## C4H5F3O3 (P-1), at 4.5 gigapascals
PET-OMat-S+D3(BJ) (machine-learned potential) results
volume: 8 Å³/atom
lab value: C4H5F3O3 (P-1) at ambient pressure: volume = 9.98 Å³/atom (100 K, diffraction)

## Hf3TiO8 (P-4m2)
r²SCAN results
mean electron mass: 1.41 m_e

## Tl2TeCl4I2 (I4/m)
vdW-DF3-opt1 results
calculated band gap: 1.7 eV

## Cs2CaZn2S4 (C2/m), +2% [010] uniaxial strain
MGGAC results
hole mass (harmonic mean over directions): 1.164 m_e

## RuIrNi2Al4 (Pmm2), (001) biaxial strain, ε = +1.5%
GGA-PBEsol results
energy relative to the unstrained cell: 6.475 meV/atom
mean in-plane stress, positive in tension: 5.355 GPa

## K2CuAuI6 (I4/mmm)
TASK results
calculated band gap: 0.9 eV

## Pd2NiIn (P4/mmm)
HSE results
transverse speed of sound in a polycrystal: 2.319 km/s
elastic Debye temperature: 311.6 K

## BaSr2PdO5 (Immm)
PBEsol+DMFT results
largest lasting moment of a d shell in the paramagnet: 0.032 μB
largest instantaneous moment of a d shell: 1.101 μB

## IrCo2 (P-3m1), (0001) biaxial strain, ε = +1.6%
GGA-PBEsol results
strain normal to the (0001) plane: -0.797 %

## Ni2RhAl4 (R-3m)
GGA-PBEsol results
density of states within about 0.2 eV of the Fermi level: 0.249 states/eV per atom
shear modulus (Hill average): 98.65 GPa
Young's modulus (Hill average): 243.8 GPa
elastic constant C11: 288.9 GPa
elastic constant C12: 98.88 GPa
elastic constant C13: 79.61 GPa

## Mo3MnSe8 (R-3m)
r²SCAN+rVV10 results
density of states within about 0.4 eV of the Fermi level: 0.561 states/eV per atom
spin polarisation near the Fermi level: 3.74 %
largest spin moment on one atom: 3.555 μB

## AuScBrI3 (P1)
r²SCAN+rVV10 results
volume: 38 Å³/atom

## Ti5ZnGe2 (I4/mmm)
DFT-LDA results
remark: doubtful: it includes the strain energy of another functional's geometry
energy of formation: -0.3 eV/atom

## SiPd2 (I4/mmm), shear strain of +3.38% between the [100] and [001] directions
LDA+SOC results
remark: doubtful
mean Fermi velocity: 7.584 10⁵ m/s

## C10H6Te2 (P-1)
r²SCAN+D3(BJ) results
calculated band gap: 2.1 eV

## BaTiS4 (C2/c)
MACE-MPA-0 (machine-learned potential) results
lowest optical phonon at the zone centre (negative if imaginary): 44.01 cm⁻¹

## Cu2AuIn4 (C2/m)
GGA-PBEsol results
lowest optical phonon at the zone centre (negative if imaginary): 63.68 cm⁻¹

## TaRuCoCu (Pmmm)
AM05 results
net moment: 0.1 μB/atom

## Pu2C3-type diyttrium tricarbide, +1.6% [001] uniaxial strain
TM results
calculated band gap: 0.0 eV
lab value: unstrained Y2C3 (I-43d): band gap = 0 eV (a metal, no gap)

## Ta3V2CN4 (P3m1)
GGA-PBEsol results
energy of formation: -1.1 eV/atom

## LaCu2BiO2Se2 (P4mm)
MACE-MPA-0 (machine-learned potential) results
lowest optical phonon at the zone centre (negative if imaginary): 27.40 cm⁻¹

## SiO2 (P6322), -3% uniaxial strain along [1-100], other dimensions held
r²SCAN results
remark: doubtful
hole mass (harmonic mean over directions): 1.960 m_e

## RbAg3I6 (Cmmm), at 6 gigapascals
PET-OMAD-S (machine-learned potential) results
volume: 30 Å³/atom

## UBi2O6 (P-3m1), (0001) biaxial strain, ε = +1%
r²SCAN results
energy relative to the unstrained cell: 2.128 meV/atom
mean in-plane stress, positive in tension: 2.433 GPa

## Ga2Al2PAs3 (P3m1)
GGA-PBEsol results
energy of formation: -0.4 eV/atom

## CaAgTeI (R-3m)
rMS-RPBEl results
remark: doubtful: it includes the strain energy of another functional's geometry
energy of formation: -1.1 eV/atom

## ScWMo4 (C2/m)
GGA-PBEsol results
volume: 16 Å³/atom

## Pt6GaSn (Fm-3m), at 6 gigapascals
r²SCAN results
volume: 15 Å³/atom

## Cu2ZnSnS4 (copper zinc tin sulphide) (Ama2)
r²SCAN results
lattice constant a: 7.668 Å
lattice constant b: 7.721 Å
lattice constant c: 10.80 Å
density: 4.565 g/cm³
mean distance to the nearest neighbour: 2.303 Å
shortest distance from S to its first shell of neighbours: 2.237 Å
lab value: Cu2ZnSnS4 (tetragonal, I-4): density = 4.61 g/cm³

## Ti4CrMoCo2 (P4/mmm)
PET-OMat-S (machine-learned potential) results
shear modulus (Hill average): 58.47 GPa
Young's modulus (Hill average): 155.8 GPa
elastic constant C11: 238.1 GPa
elastic constant C12: 130.0 GPa
elastic constant C13: 96.51 GPa
elastic constant C33: 270.9 GPa

## PbBiSe2F (P4/nmm), on the lattice of BaBiSe2F
MS2 results
onset of strong absorption (10 per μm): 1.127 eV
reflectance at 589 nm: 50.04 %
refractive index at 589 nm: 2.969
extinction coefficient at 589 nm: 2.832
refractive index at 193 nm: 0.943
extinction coefficient at 193 nm: 1.682

## cristobalite-type germanium(IV) oxide (P4_12_12), -2% [100] uniaxial strain
PET-OMAD-S (machine-learned potential) results
energy relative to the unstrained cell: 0.765 meV/atom
uniaxial stress, positive in tension: -0.852 GPa